Simulation summary

## monoclinic Cd2PCl2 (P2_1/c)
r²SCAN+rVV10 with independent particles and HSE06's gap, where absorption reaches 1 per μm results
remark: by direct transitions alone, 0.77 eV above the indirect gap
photon energy at which absorption reaches 1 per μm: 3.15 eV

## orthorhombic lithium indium sulfide (LiInS2) (Cmmm)
r²SCAN results
volume: 24.0 Å³/atom
lab value: LiInS2 (Pna21): volume 22.43 Å³/atom (diffraction)